rhombohedral LaAlO3 (#167) | MACE-MPA-0 (machine-learned potential) | atomic volume 11.2 Å^3/atom [measured: volume 10.85 Å³/atom (diffraction)]
Mg2ZnC3N6 (#12), at 4 GPa | HSE06 | atomic volume 10.5 Å^3/atom
AgInSn (Ima2) | PET-OMAD-S (machine-learned potential) | lowest Γ-point phonon frequency excluding acoustic modes (imaginary reported as negative) 46.73 cm-1
lanthanum scandium carbide (LaScC) (#59) | optB88-vdW | atomic volume 22.8 Å^3/atom
strontium zinc aluminum silicide (SrZn2AlSi) (#5) | r2SCAN | electronic density of states near the Fermi level (within about 0.4 eV) 0.219 states/eV per atom
Hf2GaC (R-3m) | HSE06 | theoretical band-gap energy 0.00 eV
niobium titanium carbide (NbTi3C2) (#6) | PBEsol | formation enthalpy -0.66 eV per atom
Na2ZnSiSe4 (I-42m) | r2SCAN | lowest Γ-point phonon frequency excluding acoustic modes (imaginary reported as negative) 61.46 cm-1 | average high-frequency dielectric constant 5.420 | n_avg (long-wavelength limit, mean over directions) 2.328 | signed birefringence (nε − nω) 0.295
TiSi2C3 (#156), at 10 GPa | GW (G₀W₀@PBE) | theoretical band-gap energy 1.70 eV
ordered AlP0.6Sb0.4 (#119) | mTASK | theoretical lowest direct bandgap 2.055 eV
ordered Mg0.5Zn0.5O (#186), at 9 GPa | r2SCAN | atomic volume 11.2 Å^3/atom
MnFeAgAl3 intermetallic (#139) | PBEsol | atomic volume 13.3 Å^3/atom